First-principles data

GFN1-xTB (tight binding) predicts that B3N2P (space group Imm2) (-0.5% biaxial strain in the (100) plane) has a theoretical direct band gap of 3.941 eV.
GW (G0W0 from r2SCAN) gives ZnTe (space group P63mc, #186) a theoretical direct band gap of 2.418 eV. In the lab, ZnTe (sphalerite, F-43m) shows a band gap of 2.2 eV.
HSE06 predicts that Sr2ZnN2 (space group C2/m) has a theoretical direct band gap of 1.198 eV.
r2SCAN+D3(BJ) gives SbOBr (space group P4/nmm, #129) a theoretical direct band gap of 2.334 eV.
optB86b-vdW gives CaGeSe2 (space group Pm) a theoretical direct band gap of 0.878 eV.
HSE06 gives NaSrZnBi (space group F-43m, #216) a theoretical direct band gap of 0.408 eV and a hole effective mass (harmonic mean over directions) of 0.201 m0.
HSE06 gives GaPbIO6 (space group P312) (+1% biaxial strain in the (0001) plane) a theoretical direct band gap of 3.331 eV.
HSE12s predicts that SiP (space group R-3m, #166) has a theoretical direct band gap of 2.703 eV. Experimentally, SiP (Cmc21) has a band gap of 1.71 eV.